Simulation summary

LDA run on ordered ZrSe₁.₅S₁.₅, 2D slab, strained -2% along both in-plane axes finished: computed electronic band gap = 0.00 eV
GGA-PBEsol run on hexagonal ordered Ti₀.₅Zr₀.₅N (P-6m2, hexagonal), with the lattice vectors of HfZrN₂ finished: mean density of states in a window of roughly ±0.2 eV centred on EF = 0.687 states/eV per atom, mean Fermi speed = 2.622 10⁵ m/s, spin polarisation of the electronic states near the Fermi level = 23.66 %, largest single-site spin moment (m_max) = 0.327 μ_B
LDA run on GeY2Sb2Te7 (P3m1), +1.5% biaxial strain in the (0001) plane finished: volume = 31.0 Å³/atom
MACE-MPA-0+D3(BJ) (machine-learned potential) run on cubic ordered AlSb₀.₂₅P₀.₇₅ (P-43m, cubic), uniaxial strain ε = +1% along [001] (remark: without LO-TO splitting) finished: top zone-centre optical mode = 399 cm⁻¹
GGA-PBE run on trigonal Ta₃NbV₂N₆ (P321, trigonal), biaxially strained by +0.8% in the (0001) plane finished: volume = 10.9 Å³/atom
GGA-PBE run on trigonal Ga₅AlP₄As₂ (P3m1, trigonal) finished: elastic constant C13 = 25.84 GPa, elastic constant C33 = 159.5 GPa, elastic constant C44 = 39.40 GPa
PBE+D3 run on 15R-SiC (R3m, rhombohedral), biaxially strained by +1.5% in the (0001) plane finished: mh* (harmonic average over directions) = 0.511 mₑ [experiment: SiC (6H, P63mc): hole mass 1 m_e (p-type, Hall measurements)]
WC run on zincblende MgSe finished: computed electronic band gap = 2.49 eV [experiment: band gap 4.0 eV (zincblende)]
HSE06@PBE run on rhombohedral MoSTe (R3m, rhombohedral), P = 4 GPa finished: computed electronic band gap = 0.51 eV
PBE+D3(BJ) run on monoclinic HfSn₂S₆ (C2/m, monoclinic), P = 4.5 GPa finished: longest S–neighbour distance in the first coordination sphere = 2.582 Å, (V − V0)/V0 = -9.532 %
GGA-PBEsol run on orthorhombic CoFe (Cmmm, orthorhombic), uniaxial strain ε = +1.5% along [100] finished: mean density of states in a window of roughly ±0.2 eV centred on EF = 0.899 states/eV per atom, mean Fermi speed = 3.603 10⁵ m/s, spin polarisation of the electronic states near the Fermi level = -61.36 %, largest single-site spin moment (m_max) = 2.568 μ_B, strain energy per atom = 0.967 meV atom⁻¹, applied uniaxial stress (σ > 0 for tension) = 2.063 GPa [experiment: unstrained CoFe (Pm-3m): ordered moment 2.9 μB (for Fe)]
r²SCAN run on rhombohedral BaAl₂ZrO₆ (R32, rhombohedral) (remark: without LO-TO splitting) finished: top zone-centre optical mode = 762 cm⁻¹
EAM (force field) run on trigonal Al₂Cu (P-3m1, trigonal) finished: volume = 13.8 Å³/atom [experiment: Al2Cu (I4/mcm): volume 14.96 Å³/atom (diffraction)]
GGA-PBEsol run on cubic BaLi₄La (F-43m, cubic) finished: mean density of states in a window of roughly ±0.2 eV centred on EF = 1.131 states/eV per atom
r²SCAN run on Heusler MnPd2Sb (Fm-3m) finished: net magnetization = 1.12 Bohr magnetons per atom [experiment: saturation moment per atom 1.1 μB (L2_1 Heusler)]
GW (G₀W₀@PBE) run on tetragonal MgSnO₃ (P4mm, tetragonal) finished: computed electronic band gap = 2.84 eV [experiment: MgSnO3 (phase not stated): optical gap 3.38 eV (film, direct allowed, spray-deposited from 1:1 Mg:Sn solution, annealed at 500 C, Tauc plot)]
GGA-PBEsol run on orthorhombic TaWMoP₃ (Amm2, orthorhombic), uniaxial strain ε = -1.2% along [100] finished: longest W–neighbour distance in the first coordination sphere = 2.457 Å, average transverse strain = 0.453 %
GGA-PBE run on Ti3VO8 (C2/m), +1.8% shear strain between [010] and [100] (remark: doubtful) finished: mean density of states in a window of roughly ±0.4 eV centred on EF = 0.282 states/eV per atom, spin polarisation of the electronic states near the Fermi level = 89.77 %
GGA-PBE run on tetragonal Sn₃Zn₃As₄ (P-42m, tetragonal) (remark: doubtful: it relaxed to a cell whose proportions differ from the given one's by over 8%) finished: volume = 26.6 Å³/atom
MACE-MPA-0 (machine-learned potential) run on monoclinic In₂Al₄PAs₅ (Cm, monoclinic) (remark: without LO-TO splitting) finished: top zone-centre optical mode = 398 cm⁻¹
rev-vdW-DF2 run on ZrSnS4, sheet, +1.6% uniaxial strain in its plane, at right angles to a shortest lattice vector finished: strain energy per atom = 1.691 meV atom⁻¹, σ2D (uniaxial, tensile positive) = 0.845 N/m
LDA run on monoclinic Ta₂SbVO₁₀ (Pm, monoclinic), P = 10 GPa finished: unit-cell edge length a = 6.032 Å, b-axis length = 3.644 Å, c lattice constant = 7.007 Å, ρ_calc = 7.511 g/cm³, mean nearest-neighbour distance = 1.869 Å, shortest O–X distance (X in the first shell) = 1.769 Å
GGA-PBEsol run on hexagonal ZrRuBi (P-62m, hexagonal), P = 8 GPa finished: volume = 18.8 Å³/atom
r2SCAN+D3(BJ)-ATM run on trigonal WNbS₃Se (P3m1, trigonal), with the lattice vectors of WVS₃Se finished: mean density of states in a window of roughly ±0.2 eV centred on EF = 0.422 states/eV per atom
PBE+D3(BJ) run on ScAgCl4 (P2/m) finished: average of the 3 shortest interatomic distances from the Cl site = 2.633 Å
r2SCAN+D3(BJ) run on tetragonal LiCuH₂ (P4/mmm, tetragonal) finished: mean density of states in a window of roughly ±0.2 eV centred on EF = 0.050 states/eV per atom
MACE-MPA-0 (machine-learned potential) run on SrRuO3 (I4/mcm), -1.2% uniaxial strain along [110] finished: volume = 12.5 Å³/atom [experiment: unstrained SrRuO3 (Pnma): volume 12.08 Å³/atom (diffraction)]
GGA-PBE run on TiGe (F-43m) finished: computed electronic band gap = 0.24 eV
LDA run on rhombohedral HfZrNi₂Sn₂ (R3m, rhombohedral), uniaxial strain ε = +2% along [0001] finished: average transverse strain = -0.530 %
PBE+D3(BJ) run on monoclinic ordered W₀.₂₅Mo₀.₇₅Te₂ (Pm, monoclinic), uniaxial strain ε = +2% along [010] finished: unit-cell edge length a = 6.279 Å, b-axis length = 3.545 Å, c lattice constant = 13.25 Å, ρ_calc = 8.407 g/cm³, mean nearest-neighbour distance = 2.738 Å, shortest Mo–X distance (X in the first shell) = 2.702 Å
GGA-PBE run on orthorhombic ordered Mg₀.₅Cd₀.₅Te (Pmn2₁, orthorhombic) finished: ΔEf = -0.66 eV per atom
RPBE run on tetragonal Mn₃Co₃Sn₂ (P-4m2, tetragonal) finished: mean density of states in a window of roughly ±0.2 eV centred on EF = 1.050 states/eV per atom, spin polarisation of the electronic states near the Fermi level = -58.44 %, largest single-site spin moment (m_max) = 2.893 μ_B